Within PET-OMat, harmonic, on a structure that the potential relaxed and DFT didn't, CuTiSr in I4/mmm is found to have a frequency of the softest zone-centre optic mode with a machine-learning interatomic potential (negative when imaginary) of 19 cm⁻¹, a highest Γ-point phonon frequency without LO-TO splitting (machine-learning potential) of 294 cm⁻¹, a phonon ω_min over cell-doubling q (ML potential, < 0 if imaginary) of 7 cm⁻¹, a most negative phonon frequency (MLIP, 0 if no imaginary modes) of 0 cm⁻¹, a maximum phonon frequency (machine-learning potential) of 294 cm⁻¹ and an average phonon frequency from a machine-learning interatomic potential of 140 cm⁻¹. NbTiAgO₅ in P1̄ was studied in r²SCAN+rVV10, where its computed minimum direct band gap equals 1.96 eV. Within r²SCAN+rVV10, SnYb₂Pb₃Te₆ in P3m1 is found to have a shear modulus of 26 GPa and a Young's modulus of 66 GPa. Sn₂BaSb₂ in P6₃/mmc was studied in r²SCAN+rVV10, where its E_f equals -0.52 eV per atom. Sc₂Ni₂O₅ in P2₁/c was studied in r²SCAN+U, where its net magnetic moment μ equals 0.00 μB per atom. Within r²SCAN, HgPbO₃ in R3̄ is found to have an atomic volume of 14.5 Å3/atom. Within r²SCAN+DMFT at 600 K with a fixed double counting, K2Ti5Te8 in P2/m (double counting: fixed, bands: r2scan, kelvin: 600) is found to have a share of the density of states projected onto magnetic ions at the poorer gap edge in dynamical mean-field theory (0 if there is no gap or a wide band sets it) of 0.00 %. Within r²SCAN, PbCl₂ in Fm3̄m is found to have a theoretical density of 5.37 g/cc, an E_compound − E_competing phases of 19 meV atom⁻¹ and an atomization energy per atom of 3.18 eV per atom. As measured, PbCl2 (Pnma) has a cohesive energy of 797.8 kJ/mol (standard enthalpy of atomisation at 298 K). As measured, PbCl2 (cotunnite, Pnma) has a density of 5.98 g/cm³. the (213̄0) TlK₃At₄ surface in P6₃/mmc was studied in r²SCAN+rVV10, where its surface energy σ equals 0.08 J m-2. NiZnO₂ in C2/m was studied in r²SCAN+U, where its computed minimum direct band gap equals 2.35 eV. Ta₃K₂Br₉ in C2/m was studied in HSEsol, where its computed minimum direct band gap equals 1.88 eV, its theoretical density equals 5.36 g/cc and its E_compound − E_competing phases equals -22 meV atom⁻¹. InNiC in I4/mmm was studied in r²SCAN, where its computed energy gap equals 0.00 eV. LiGaO2 in Cmc21 (no spin) was studied in r²SCAN+U, where its atomic volume equals 9.0 Å3/atom. Experiment gives LiGaO2 (Pna21) a volume of 10.75 Å³/atom (diffraction). AuSn2SiAs3 in P1 was studied in r²SCAN+rVV10, where its theoretical density equals 7.10 g/cc, its E_compound − E_competing phases equals 43 meV atom⁻¹, its atomization energy per atom equals 3.61 eV per atom and its N(EF) equals 0.20 per eV per atom. CrMnBaO₆ in Pmc2₁ was studied in r²SCAN+U, where its atomic volume equals 14.1 Å3/atom. Within r²SCAN, Al₅CrTi₂ in P4/mmm is found to have a net magnetic moment μ of 0.00 μB per atom. the (101̄4) TiRbTe₂ surface in R3̄m was studied in r²SCAN+rVV10, where its surface energy σ equals 0.26 J m-2. Within HSE06+D3, Cu₂OsTi₈Te in P1̄ is found to have a theoretical density of 7.60 g/cc and an E_compound − E_competing phases of 43 meV atom⁻¹. Within r²SCAN+U, Mn4O7 in P-1 is found to have a shear modulus of 82 GPa and a Young's modulus of 208 GPa. V₁₃O₁₆ in C2 was studied in r²SCAN, where its atomic volume equals 10.2 Å3/atom. B₁₃As₃ in P1 was studied in r²SCAN+rVV10, where its atomic volume equals 9.9 Å3/atom. Within r²SCAN+rVV10, ordered GeTe₀.₅S₀.₅ in Pmc2₁ is found to have an atomic volume of 24.9 Å3/atom. Tl₄Pd₁₁NiH₃ in P4mm was studied in r²SCAN+DMFT at 600 K with a fixed double counting, paramagnetic, where its DMFT bandgap Eg in the PM phase equals 0.0 eV, its maximum DMFT instantaneous local moment √⟨m_z²⟩ equals 1.01 Bohr magnetons and its max. long-lived local moment mz (DMFT, PM phase) equals 0.44 Bohr magnetons. Be₄HgSe₅ in P2₁ was studied in r²SCAN+rVV10, where its net magnetic moment μ equals 0.00 μB per atom. YSr₂F₇ in I4 was studied in r²SCAN, where its theoretical density equals 4.75 g/cc, its E_compound − E_competing phases equals -1 meV atom⁻¹ and its atomization energy per atom equals 5.75 eV per atom. Nb₆La₄O₁₉ in I23 was studied in r²SCAN, where its atomic volume equals 13.1 Å3/atom. VTe in P6₃/mmc was studied in derived from the RPA on the spins' coupling (on r²SCAN+U's orbitals), where its RPA energy of the ferromagnetic state relative to the most stable antiparallel order equals 140 meV per magnetic atom. TiY₂BaO₆ in Cmcm was studied in r²SCAN, where its atomic volume equals 13.9 Å3/atom. Ga₂MgO₂ in I4₁/amd was studied in r²SCAN, where its E_f equals -1.55 eV per atom. Within the RPA on two polymorphs (on r²SCAN's orbitals), ZrN in P6₃/mmc is found to have an E_RPA − E_RPA(other polymorph) of -14 meV atom⁻¹. Within r²SCAN, HfGaN₂ in Pm is found to have a theoretical density of 9.52 g/cc and a N(EF) of 0.123 per eV per atom. Within r²SCAN, Ca5Ni16H19 in P4/mmm is found to have a computed energy gap of 0.00 eV.